AgCrTe2 (R3m), +2% biaxial strain in the (0001) plane
functional: GGA-PBE
highest spin magnetic moment among all atomic sites: 3.097 μ_B
energy relative to the unstrained structure: 3.805 meV per atom
mean in-plane stress (negative in compression): 1.136 GPa

Ce2ZrO6 (P-3m1)
functional: DFT-LDA
harmonic mean of the directional hole effective masses: 2.112 m_e

Ti4Co7Ge6 (Im-3m)
functional: GGA-PBE
remark: doubtful: it includes the strain energy of another functional's geometry
formation energy: -0.45 eV per atom

GaAlN2 (P4/mmm, #123)
functional: GW (G₀W₀@PBE)
calculated Eg (direct): 2.905 eV

AlSb (F-43m)
functional: GGA-PBE
remark: doubtful
total (electronic + ionic) dielectric constant: 13.4
experiment: static permittivity 11 (300 K)

lithium hexafluoroarsenate(V) (R-3, #148), under +1.12% shear between [11-20] and [1-100]
functional: HSE06 hybrid DFT
calculated Eg (direct): 7.558 eV

PtNiGe2 (Pmc21, #26), +0.5% [100] uniaxial strain
functional: GGA-PBE
volume: 15.3 Å³ per atom

LiCaVO4 (Cmcm, #63)
functional: r2SCAN meta-GGA
highest spin magnetic moment among all atomic sites: 0.000 μ_B

3C-carborundum (F-43m, #216), +2% [110] uniaxial strain
functional: GLLB-SC
electron effective mass: 0.31 m_e
experiment: unstrained SiC (zincblende, F-43m): electron mass 0.31 m_e

HgZnS2 (P3m1), at 2 GPa
functional: r2SCAN meta-GGA
harmonic mean of the directional hole effective masses: 0.322 m_e

Tb2Fe8Co6Tl3 (R-3m, #166)
functional: GGA-PBE
a-axis lattice constant: 8.792 angstrom
cell parameter along the c axis: 13.12 angstrom

half-Heusler lanthanum platinum bismuthide
functional: GGA-PBEsol
volume: 26.9 Å³ per atom

ZnIn6GeN8 (P3m1, #156)
functional: PBE+D3(BJ)
volume: 14.7 Å³ per atom

omega-phase titanium
functional: GFN1-xTB (tight binding)
volume: 18.2 Å³ per atom
experiment: Ti (P63/mmc): volume 17.66 Å³/atom (diffraction)

WMoO4 (P-6m2, #187), under an applied pressure of 4 GPa
functional: GW (G₀W₀@PBE)
calculated energy band gap: 1.18 eV

Co3Pd3In2Sb2 (Pmm2, #25)
functional: r2SCAN meta-GGA
mean density of states in a window of roughly ±0.2 eV centred on EF: 0.547 states/eV per atom
near-EF spin polarization: -23.09 %
highest spin magnetic moment among all atomic sites: 1.683 μ_B

titania (P3121, #152), -1% [0001] uniaxial strain
functional: DFT-LDA
remark: doubtful
harmonic mean of the directional hole effective masses: 1.597 m_e
experiment: unstrained TiO2 (anatase, I41/amd): hole mass 0.8 m_e (298 K)

WMo3S8 (Imm2, #44), -0.75% [100] uniaxial strain
functional: PET-OMat-S+D3(BJ) (machine-learned potential)
volume: 17.4 Å³ per atom

GeIn2Te4, free-standing 2D crystal
functional: DFT-LDA
electron work function: 5.30 eV

B2 rubidium chloride, +3% equibiaxial strain in (111), other strain components zero
functional: GW (G₀W₀@PBE)
calculated energy band gap: 7.30 eV
experiment: unstrained RbCl (NaCl type, Fm-3m): band gap 8.2 eV

molybdenum(IV) telluride, free-standing 2D crystal, isotropic in-plane strain of -1%
functional: DFT-LDA
electron effective mass: 0.60 m_e

AgMnTlO3 (Pnma, #62)
functional: PBE+U
net magnetic moment μ: 0.50 Bohr magnetons per atom

alpha-cristobalite silicon dioxide (P41212, #92), ε = -1.5% along [001], all other strain components zero
functional: PW91
calculated energy band gap: 5.59 eV
experiment: unstrained SiO2 (phase not stated): band gap 9.0 eV (indirect)

4H-elemental silicon (P63/mmc, #194)
functional: TPSS
calculated energy band gap: 0.65 eV
experiment: Si (diamond-type): band gap 1.1 eV (indirect)